Simulation summary

Compound & Space group & Case & Method & Remark & Result & expt. \\
\hline
triclinic Mo₂O₂ICl₇ & P1 & (100) plane strained biaxially by -0.75% & r²SCAN+rVV10 & - & ΔE vs. the undeformed cell 0.577 meV/atom; mean in-plane stress (negative in compression) -0.367 GPa & - \\
Al9Ga3N2 & P-3m1 & - & DFT (r2SCAN) & - & electronic DOS in a window of about ±0.4 eV centered on the Fermi energy 0.313 states/eV per atom & - \\
rhombohedral CsTiS₂ & R3m & - & DFT (r2SCAN) & - & V/N 23.7 A^3/atom & - \\
monoclinic C₆H₁₅N₃O₇ & P2₁ & at 0.5 GPa & r²SCAN+D3(BJ) & - & calculated min. direct gap 4.167 eV & - \\
tetragonal Co₂PtAl₃ & P4/mmm & - & DFT (r2SCAN) & - & V/N 12.3 A^3/atom & - \\
tetragonal NpCu₄Al₈ & I4/mmm & (001) plane strained biaxially by +4.5% & DFT (LDA) & - & electronic DOS in a window of about ±0.4 eV centered on the Fermi energy 0.743 states/eV per atom; near-EF spin polarization 54.17 % & - \\
monoclinic Ag₂SiTe₃ & Cm & +6.75% shear deformation between [100] and [010] & DFT (LDA) & - & electronic DOS in a window of about ±0.4 eV centered on the Fermi energy 0.391 states/eV per atom & - \\
trigonal Mo₂VSe₂Te₄ & P3m1 & - & hybrid DFT (HSE06) & - & magnetization M 0.11 μB/atom & - \\
Sr2Cu2TiSe5 & C2/m & - & DFT (r2SCAN) & - & average nearest-neighbor distance at the 6-coordinate Ti site 2.663 angstrom & - \\
TaNb10 & C2/m & +0.5% biaxial strain in the (001) plane & PET-OMat-S (machine-learned potential) & - & ΔE vs. the undeformed cell 0.404 meV/atom; mean in-plane stress (negative in compression) 0.223 GPa & - \\
tetragonal Pt₂SeO & P4/mmm & - & TPSS & doubtful: it includes the strain energy of another functional's geometry & formation energy from the elements 0.46 eV atom⁻¹ & - \\
CS2 & P42/mnm & +1.5% biaxial strain in the (001) plane & PET-OMAD-S+D3(BJ) (machine-learned potential) & doubtful: it relaxed to a cell whose proportions differ from the given one's by over 8%; without LO-TO splitting & highest Γ-point phonon frequency 1516 cm⁻¹ & unstrained CS2 (Cmce): highest zone-centre phonon 1530 cm⁻¹ (ATR infrared) \\